Computed values

As measured, MnTe (P63/mmc) has a volume of 25.25 Å³/atom (diffraction). According to DFT (PBEsol), cubic manganese(II) telluride in Fm-3m (remark: not the ground state) has a cell volume per atom of 21.8 Å³ per atom.
At the DFT-LDA level, hexagonal VZrS2Te2 in P-6m2 (remark: doubtful) shows a heat of formation of -0.79 eV per atom.
According to PBE+D3(BJ), In3GaSe3S in P3m1 (at 2 GPa) has a harmonic average of the effective mass of holes over crystal directions of 0.148 m_0.
At the r2SCAN+rVV10 level, trigonal Ti2Te3 in P-31c (uniaxially strained by +1.6% along [0001]) shows a DOS near EF (about ±0.4 eV) of 0.751 states/eV per atom.
Measurements on Ba2YNbO6 (Fm-3m) find a band gap of 3.8 eV (powder, diffuse reflectance). At the GW (G0W0@PBE) level, cubic BYNO in Fm-3m shows a theoretical minimum direct energy gap of 4.386 eV.
According to DFT (PBE), orthorhombic TmMnCu5 in Pnma has a cell volume per atom of 14.7 Å³ per atom.
Experiment gives unstrained Sr2SnO4 (Cmce) an optical gap of 4.6 eV (roughly, at an unstated temperature, by optical absorption). According to B3LYP, Ruddlesden-Popper strontium orthostannate in I4/mmm (+1% biaxial strain parallel to (100)) has a theoretical minimum direct energy gap of 5.107 eV.
According to DFT (r2SCAN), tetragonal Cs2HgInBr6 in P4/mmm (remark: doubtful: it includes the strain energy of another functional's geometry) has a heat of formation of -1.42 eV per atom.
According to DFT (PBE), trigonal ordered Cd0.75Hg0.25S0.75Se0.25 in P3m1 has a cell volume per atom of 27.2 Å³ per atom.
At the DFT (PBE) level, FeNi2 in I4/mmm shows a heat of formation of -0.06 eV per atom.
At the LAK level, Mo2NbCN2 in Pm (remark: doubtful: it includes the strain energy of another functional's geometry) shows a heat of formation of -0.48 eV per atom.
According to DFT (PBE), cubic V6PtSi in Pm-3 (-1.5% biaxial strain parallel to (001)) (remark: without LO-TO splitting) has an ω_max(Γ) of 340 cm-1.
According to PET-OMAD-S (machine-learned potential), triclinic ordered MgSn0.25Ge0.25Si0.5N2 in P1 has a cell volume per atom of 11.7 Å³ per atom.
At the DFT (PBE) level, monoclinic ordered Si0.5Ge2.5N4 in Pm ([010], [001] shear strain component = +2.25%) shows an electron effective mass of 0.27 m_0.
In experiments on FeS2 (Pa-3), the volume is 13.24 Å³/atom (diffraction). At the BLYP level, iron pyrite (FeS2) shows a cell volume per atom of 14.2 Å³ per atom.
At the PBE0 level, antifluorite rubidium telluride in Fm-3m shows a theoretical minimum direct energy gap of 3.406 eV.
According to DFT (PBEsol), BiScO3 in R3c (-1.5% biaxial strain in the (0001) plane) has an electron effective mass of 0.74 m_0.
According to optB86b-vdW, V2SSe3 in P3m1 (-2% biaxial strain in the (0001) plane) has a theoretical electronic band gap of 0.00 eV.
According to DFT (PBE), tetragonal Cs2RbBr3 in I4/mmm has a bulk modulus B of 11 GPa.
According to PW91, tetragonal LiLaAg2 in P4/mmm (uniaxially strained by -1.6% along [110]) has a DOS near EF (about ±0.2 eV) of 0.675 states/eV per atom, a mean carrier speed at the Fermi energy of 5.166 10⁵ m/s, an elastic strain energy of 0.594 meV atom⁻¹ and a longitudinal stress in uniaxial tension (+) or compression (−) of -0.430 GPa.
At the PET-MAD-S 1.6 (machine-learned potential) level, rocksalt magnesium sulphide in Fm-3m ([001], [110] shear strain component = +1.8%) shows an elastic strain energy of 0.968 meV atom⁻¹ and a shearing stress (τ) of 1.000 GPa.
According to AM05, orthorhombic AuPb4 in Ccce (initial structure: Aea2 (No. 41)) has a DOS near EF (about ±0.2 eV) of 0.500 states/eV per atom and a total energy with respect to the Ccce structure of 0.000 meV atom⁻¹.
Measurements on SnSe (orthorhombic layered, Pnma) find a smallest direct gap of 1.06 eV (single crystal, 300 K, spectroscopic ellipsometry). According to DFT-LDA, hexagonal tin(II) selenide in P63mc has a theoretical minimum direct energy gap of 0.486 eV.
According to DFT (PBE), Mn3Co3Ga2 in R-3m (+1.2% biaxial strain in the (0001) plane) (remark: doubtful) has a strain perpendicular to the (0001) plane of -0.550 %.
At the DFT-LDA level, cubic lithium fluoride in F-43m (under 6 GPa pressure) (remark: doubtful: it includes the strain energy of another functional's geometry) shows a ΔH relative to the NaCl-type structure of 122.2 meV atom⁻¹.
As measured, SrSnO3 (Pnma) has a band gap of 4.0 eV (approximate value). According to HSE06@PBE, cubic perovskite strontium stannate has a theoretical electronic band gap of 3.61 eV.
At the DFT (r2SCAN) level, rhombohedral HfW4C5 in R-3m (cell parameters taken from HfTa4C5) (remark: doubtful) shows a DOS near EF (about ±0.2 eV) of 0.408 states/eV per atom.
According to DFT (PBE), monoclinic Bi5Sb3Se12 in Pm (remark: doubtful: it includes the strain energy of another functional's geometry) has a heat of formation of -0.31 eV per atom.
According to DFT (PBE), triclinic CaCuV4O12 in P-1 (-0.75% biaxial strain parallel to (001)) (remark: doubtful) has a harmonic average of the effective mass of holes over crystal directions of 3.944 m_0.
When SrTiO3 (cubic perovskite, Pm-3m) is measured, the highest zone-centre phonon is 546.1 cm⁻¹ (single crystal, 300 K, FTIR reflectivity). At the PET-MAD-S 1.6 (machine-learned potential) level, tetragonal strontium titanium oxide in P4mm (remark: without LO-TO splitting) shows an ω_max(Γ) of 535 cm-1.
At the EAM (force field) level, tetragonal PdPt in P4/mmm (cell parameters taken from NiPt) shows a bulk modulus B of 460 GPa.
At the PET-OMat-S (machine-learned potential) level, orthorhombic ordered Zr0.5Hf0.5Cu in Pmma shows a frequency of the lowest Γ-point optical mode (negative values denote imaginary frequencies) of 55.67 cm-1.